First-principles data

SnCuTlSe3 (C2/m, no. 12), temperature: 300; Boltzmann equation in PET-MAD, on a structure that the potential relaxed and DFT didn't; κC/(κP + κC) at 300 K (phonon BTE, ML potential): 23 %; τ_4ph⁻¹/τ_tot⁻¹ for heat-carrying phonons at T = 300 K (machine-learned potential, Boltzmann equation): 16 %; phonon mean-free-path at a normalised accumulated thermal conductivity of 0.5 at 300 K (Peierls–Boltzmann equation, ML interatomic potential): 4.1 nm
WBa3O3N2 (I4cm, no. 108), temperature: 300; Boltzmann equation in PET-MAD, on a structure that the potential relaxed and DFT didn't; κC/(κP + κC) at 300 K (phonon BTE, ML potential): 39 %; τ_4ph⁻¹/τ_tot⁻¹ for heat-carrying phonons at T = 300 K (machine-learned potential, Boltzmann equation): 21 %; phonon mean-free-path at a normalised accumulated thermal conductivity of 0.5 at 300 K (Peierls–Boltzmann equation, ML interatomic potential): 5.4 nm
BaB2S4 (P4/nbm, no. 125), temperature: 300; Boltzmann equation in PET-MAD, on a structure that the potential relaxed and DFT didn't; κC/(κP + κC) at 300 K (phonon BTE, ML potential): 2 %; τ_4ph⁻¹/τ_tot⁻¹ for heat-carrying phonons at T = 300 K (machine-learned potential, Boltzmann equation): 5 %; phonon mean-free-path at a normalised accumulated thermal conductivity of 0.5 at 300 K (Peierls–Boltzmann equation, ML interatomic potential): 21.9 nm
PdMgS2Cl2 (P-3m1, no. 164), temperature: 300; Boltzmann equation in PET-MAD, on a structure that the potential relaxed and DFT didn't; κC/(κP + κC) at 300 K (phonon BTE, ML potential): 0.0 %; τ_4ph⁻¹/τ_tot⁻¹ for heat-carrying phonons at T = 300 K (machine-learned potential, Boltzmann equation): 9 %; phonon mean-free-path at a normalised accumulated thermal conductivity of 0.5 at 300 K (Peierls–Boltzmann equation, ML interatomic potential): 116.2 nm
BaGeS3 (P21/c, no. 14), temperature: 300; Boltzmann equation in PET-MAD, on a structure that the potential relaxed and DFT didn't; κC/(κP + κC) at 300 K (phonon BTE, ML potential): 25 %; τ_4ph⁻¹/τ_tot⁻¹ for heat-carrying phonons at T = 300 K (machine-learned potential, Boltzmann equation): 12 %; phonon mean-free-path at a normalised accumulated thermal conductivity of 0.5 at 300 K (Peierls–Boltzmann equation, ML interatomic potential): 3.5 nm
chromatite (calcium chromate), temperature: 300; Boltzmann equation in PET-MAD, on a structure that the potential relaxed and DFT didn't; κC/(κP + κC) at 300 K (phonon BTE, ML potential): 8 %; τ_4ph⁻¹/τ_tot⁻¹ for heat-carrying phonons at T = 300 K (machine-learned potential, Boltzmann equation): 17 %; phonon mean-free-path at a normalised accumulated thermal conductivity of 0.5 at 300 K (Peierls–Boltzmann equation, ML interatomic potential): 16.3 nm
KIrS2 (R-3m), temperature: 300; Boltzmann equation in PET-MAD, on a structure that the potential relaxed and DFT didn't; κC/(κP + κC) at 300 K (phonon BTE, ML potential): 0.0 %; τ_4ph⁻¹/τ_tot⁻¹ for heat-carrying phonons at T = 300 K (machine-learned potential, Boltzmann equation): 18 %; phonon mean-free-path at a normalised accumulated thermal conductivity of 0.5 at 300 K (Peierls–Boltzmann equation, ML interatomic potential): 74.9 nm
GaZnRh (Fdd2, no. 43), temperature: 300; Boltzmann equation in PET-MAD, on a structure that the potential relaxed and DFT didn't; κC/(κP + κC) at 300 K (phonon BTE, ML potential): 7 %; τ_4ph⁻¹/τ_tot⁻¹ for heat-carrying phonons at T = 300 K (machine-learned potential, Boltzmann equation): 8 %; phonon mean-free-path at a normalised accumulated thermal conductivity of 0.5 at 300 K (Peierls–Boltzmann equation, ML interatomic potential): 8.9 nm
PtGeS (Pca21), temperature: 300; Boltzmann equation in PET-MAD, on a structure that the potential relaxed and DFT didn't; κC/(κP + κC) at 300 K (phonon BTE, ML potential): 0.0 %; τ_4ph⁻¹/τ_tot⁻¹ for heat-carrying phonons at T = 300 K (machine-learned potential, Boltzmann equation): 3 %; phonon mean-free-path at a normalised accumulated thermal conductivity of 0.5 at 300 K (Peierls–Boltzmann equation, ML interatomic potential): 136.8 nm
BeHgF4 (I41/a, no. 88), temperature: 300; Boltzmann equation in PET-MAD, on a structure that the potential relaxed and DFT didn't; κC/(κP + κC) at 300 K (phonon BTE, ML potential): 16 %; τ_4ph⁻¹/τ_tot⁻¹ for heat-carrying phonons at T = 300 K (machine-learned potential, Boltzmann equation): 12 %; phonon mean-free-path at a normalised accumulated thermal conductivity of 0.5 at 300 K (Peierls–Boltzmann equation, ML interatomic potential): 6.4 nm
InNa3K2O4 (Pmc21, no. 26), temperature: 300; Boltzmann equation in PET-MAD, on a structure that the potential relaxed and DFT didn't; κC/(κP + κC) at 300 K (phonon BTE, ML potential): 50 %; τ_4ph⁻¹/τ_tot⁻¹ for heat-carrying phonons at T = 300 K (machine-learned potential, Boltzmann equation): 18 %; phonon mean-free-path at a normalised accumulated thermal conductivity of 0.5 at 300 K (Peierls–Boltzmann equation, ML interatomic potential): 6.6 nm
InCdLiF6 (P-31c, no. 163), temperature: 300; Boltzmann equation in PET-MAD, on a structure that the potential relaxed and DFT didn't; κC/(κP + κC) at 300 K (phonon BTE, ML potential): 19 %; phonon mean-free-path at a normalised accumulated thermal conductivity of 0.5 at 300 K (Peierls–Boltzmann equation, ML interatomic potential): 12.0 nm
GaZnCsSe3 (Amm2, no. 38), temperature: 300; Boltzmann equation in PET-MAD, on a structure that the potential relaxed and DFT didn't; κC/(κP + κC) at 300 K (phonon BTE, ML potential): 25 %; τ_4ph⁻¹/τ_tot⁻¹ for heat-carrying phonons at T = 300 K (machine-learned potential, Boltzmann equation): 17 %; phonon mean-free-path at a normalised accumulated thermal conductivity of 0.5 at 300 K (Peierls–Boltzmann equation, ML interatomic potential): 7.6 nm
LiReN2 (P63/mmc), temperature: 300; Boltzmann equation in PET-MAD, on a structure that the potential relaxed and DFT didn't; κC/(κP + κC) at 300 K (phonon BTE, ML potential): 0.0 %; τ_4ph⁻¹/τ_tot⁻¹ for heat-carrying phonons at T = 300 K (machine-learned potential, Boltzmann equation): 9 %; phonon mean-free-path at a normalised accumulated thermal conductivity of 0.5 at 300 K (Peierls–Boltzmann equation, ML interatomic potential): 64.9 nm
Th2CuPN2 (P63/mmc, no. 194), temperature: 300; Boltzmann equation in PET-MAD, on a structure that the potential relaxed and DFT didn't; κC/(κP + κC) at 300 K (phonon BTE, ML potential): 2 %; τ_4ph⁻¹/τ_tot⁻¹ for heat-carrying phonons at T = 300 K (machine-learned potential, Boltzmann equation): 5 %; phonon mean-free-path at a normalised accumulated thermal conductivity of 0.5 at 300 K (Peierls–Boltzmann equation, ML interatomic potential): 26.8 nm
RbKSe3 (Cmc21), temperature: 300; Boltzmann equation in PET-MAD, on a structure that the potential relaxed and DFT didn't; κC/(κP + κC) at 300 K (phonon BTE, ML potential): 20 %; τ_4ph⁻¹/τ_tot⁻¹ for heat-carrying phonons at T = 300 K (machine-learned potential, Boltzmann equation): 12 %; phonon mean-free-path at a normalised accumulated thermal conductivity of 0.5 at 300 K (Peierls–Boltzmann equation, ML interatomic potential): 8.5 nm
Au2PdO4 (P4/m, no. 83), temperature: 300; Boltzmann equation in PET-OMAD, on a structure that the potential relaxed and DFT didn't; κC/(κP + κC) at 300 K (phonon BTE, ML potential): 0.0 %; τ_4ph⁻¹/τ_tot⁻¹ for heat-carrying phonons at T = 300 K (machine-learned potential, Boltzmann equation): 6 %; phonon mean-free-path at a normalised accumulated thermal conductivity of 0.5 at 300 K (Peierls–Boltzmann equation, ML interatomic potential): 137.9 nm
InNaK2P2 (Ibam, no. 72), temperature: 300; Boltzmann equation in PET-MAD, on a structure that the potential relaxed and DFT didn't; κC/(κP + κC) at 300 K (phonon BTE, ML potential): 7 %; τ_4ph⁻¹/τ_tot⁻¹ for heat-carrying phonons at T = 300 K (machine-learned potential, Boltzmann equation): 10 %; phonon mean-free-path at a normalised accumulated thermal conductivity of 0.5 at 300 K (Peierls–Boltzmann equation, ML interatomic potential): 19.4 nm
Cr3MgNa4O12 (I-4, no. 82), temperature: 300; Boltzmann equation in PET-MAD, on a structure that the potential relaxed and DFT didn't; κC/(κP + κC) at 300 K (phonon BTE, ML potential): 61 %; τ_4ph⁻¹/τ_tot⁻¹ for heat-carrying phonons at T = 300 K (machine-learned potential, Boltzmann equation): 17 %; phonon mean-free-path at a normalised accumulated thermal conductivity of 0.5 at 300 K (Peierls–Boltzmann equation, ML interatomic potential): 5.4 nm
Ca3BaS4 (P4/mmm, no. 123), temperature: 300; Boltzmann equation in PET-MAD, on a structure that the potential relaxed and DFT didn't; κC/(κP + κC) at 300 K (phonon BTE, ML potential): 5 %; τ_4ph⁻¹/τ_tot⁻¹ for heat-carrying phonons at T = 300 K (machine-learned potential, Boltzmann equation): 12 %; phonon mean-free-path at a normalised accumulated thermal conductivity of 0.5 at 300 K (Peierls–Boltzmann equation, ML interatomic potential): 24.3 nm
PbHg2Te2Br2 (I212121), temperature: 300; Boltzmann equation in PET-MAD, on a structure that the potential relaxed and DFT didn't; κC/(κP + κC) at 300 K (phonon BTE, ML potential): 24 %; τ_4ph⁻¹/τ_tot⁻¹ for heat-carrying phonons at T = 300 K (machine-learned potential, Boltzmann equation): 19 %; phonon mean-free-path at a normalised accumulated thermal conductivity of 0.5 at 300 K (Peierls–Boltzmann equation, ML interatomic potential): 15.1 nm
NbNd3O7 (Cmc21, no. 36), temperature: 300; Boltzmann equation in PET-OMat, on a structure that the potential relaxed and DFT didn't; κC/(κP + κC) at 300 K (phonon BTE, ML potential): 25 %; τ_4ph⁻¹/τ_tot⁻¹ for heat-carrying phonons at T = 300 K (machine-learned potential, Boltzmann equation): 8 %; phonon mean-free-path at a normalised accumulated thermal conductivity of 0.5 at 300 K (Peierls–Boltzmann equation, ML interatomic potential): 13.4 nm
La2CoGaO6 (R-3), temperature: 300; Boltzmann equation in PET-OMat, on a structure that the potential relaxed and DFT didn't; κC/(κP + κC) at 300 K (phonon BTE, ML potential): 21 %; τ_4ph⁻¹/τ_tot⁻¹ for heat-carrying phonons at T = 300 K (machine-learned potential, Boltzmann equation): 15 %; phonon mean-free-path at a normalised accumulated thermal conductivity of 0.5 at 300 K (Peierls–Boltzmann equation, ML interatomic potential): 3.7 nm
BiLiF4 (I41/a, no. 88), temperature: 300; Boltzmann equation in PET-MAD, on a structure that the potential relaxed and DFT didn't; κC/(κP + κC) at 300 K (phonon BTE, ML potential): 27 %; τ_4ph⁻¹/τ_tot⁻¹ for heat-carrying phonons at T = 300 K (machine-learned potential, Boltzmann equation): 14 %; phonon mean-free-path at a normalised accumulated thermal conductivity of 0.5 at 300 K (Peierls–Boltzmann equation, ML interatomic potential): 14.2 nm
Nb2NaRbS4 (P-3m1, no. 164), temperature: 300; Boltzmann equation in PET-MAD, on a structure that the potential relaxed and DFT didn't; κC/(κP + κC) at 300 K (phonon BTE, ML potential): 1 %; τ_4ph⁻¹/τ_tot⁻¹ for heat-carrying phonons at T = 300 K (machine-learned potential, Boltzmann equation): 8 %; phonon mean-free-path at a normalised accumulated thermal conductivity of 0.5 at 300 K (Peierls–Boltzmann equation, ML interatomic potential): 28.4 nm
ScZnBO4 (P21/m, no. 11), temperature: 300; Boltzmann equation in PET-MAD, on a structure that the potential relaxed and DFT didn't; κC/(κP + κC) at 300 K (phonon BTE, ML potential): 11 %; τ_4ph⁻¹/τ_tot⁻¹ for heat-carrying phonons at T = 300 K (machine-learned potential, Boltzmann equation): 10 %; phonon mean-free-path at a normalised accumulated thermal conductivity of 0.5 at 300 K (Peierls–Boltzmann equation, ML interatomic potential): 8.8 nm
YVO4 (I41/amd), temperature: 300; Boltzmann equation in PET-MAD, on a structure that the potential relaxed and DFT didn't; κC/(κP + κC) at 300 K (phonon BTE, ML potential): 4 %; τ_4ph⁻¹/τ_tot⁻¹ for heat-carrying phonons at T = 300 K (machine-learned potential, Boltzmann equation): 9 %; phonon mean-free-path at a normalised accumulated thermal conductivity of 0.5 at 300 K (Peierls–Boltzmann equation, ML interatomic potential): 22.6 nm; 300 K lattice thermal conductivity (LTC) along a from the Peierls–Boltzmann equation using a machine-learned potential: 7.33 W/m·K; phononic thermal conductivity κph parallel to the crystallographic b axis at 300 K from the BTE with a machine learning potential (MLP): 7.33 W/m·K; MLIP-based BTE lattice thermal conductivity along c at 300 K: 12.94 W/m·K [expt.: thermal conductivity 8.9 W/(m K) (in the basal plane, 295 K, quasi-one-dimensional flash method), thermal conductivity 9.5 W/(m K) (single crystal, along c, undoped, approximate literature average)]
ZnKAs (P63/mmc, no. 194), temperature: 300; Boltzmann equation in PET-MAD, on a structure that the potential relaxed and DFT didn't; κC/(κP + κC) at 300 K (phonon BTE, ML potential): 1 %; τ_4ph⁻¹/τ_tot⁻¹ for heat-carrying phonons at T = 300 K (machine-learned potential, Boltzmann equation): 16 %; phonon mean-free-path at a normalised accumulated thermal conductivity of 0.5 at 300 K (Peierls–Boltzmann equation, ML interatomic potential): 22.6 nm
arsenopyrite-type FeAsSe, temperature: 300; Boltzmann equation in PET-MAD, on a structure that the potential relaxed and DFT didn't; κC/(κP + κC) at 300 K (phonon BTE, ML potential): 1 %; τ_4ph⁻¹/τ_tot⁻¹ for heat-carrying phonons at T = 300 K (machine-learned potential, Boltzmann equation): 3 %; phonon mean-free-path at a normalised accumulated thermal conductivity of 0.5 at 300 K (Peierls–Boltzmann equation, ML interatomic potential): 63.9 nm
Th2N2Se (P-3m1, no. 164), temperature: 300; Boltzmann equation in PET-MAD, on a structure that the potential relaxed and DFT didn't; κC/(κP + κC) at 300 K (phonon BTE, ML potential): 1 %; τ_4ph⁻¹/τ_tot⁻¹ for heat-carrying phonons at T = 300 K (machine-learned potential, Boltzmann equation): 4 %; phonon mean-free-path at a normalised accumulated thermal conductivity of 0.5 at 300 K (Peierls–Boltzmann equation, ML interatomic potential): 36.7 nm
Pt3PdS4 (Pmmm, no. 47), temperature: 300; Boltzmann equation in PET-MAD, on a structure that the potential relaxed and DFT didn't; κC/(κP + κC) at 300 K (phonon BTE, ML potential): 0.0 %; τ_4ph⁻¹/τ_tot⁻¹ for heat-carrying phonons at T = 300 K (machine-learned potential, Boltzmann equation): 8 %; phonon mean-free-path at a normalised accumulated thermal conductivity of 0.5 at 300 K (Peierls–Boltzmann equation, ML interatomic potential): 136.2 nm
La2ZnSiO6 (R-3), temperature: 300, grain: 20; Boltzmann equation in PET-MAD, on a structure that the potential relaxed and DFT didn't; κC/(κP + κC) at 300 K (phonon BTE, ML potential): 18 %; τ_4ph⁻¹/τ_tot⁻¹ for heat-carrying phonons at T = 300 K (machine-learned potential, Boltzmann equation): 12 %; phonon mean-free-path at a normalised accumulated thermal conductivity of 0.5 at 300 K (Peierls–Boltzmann equation, ML interatomic potential): 2.2 nm; average lattice thermal conductivity at 300 K for a grain size of 20 nm (BTE, machine-learning potential): 2.33 W/m·K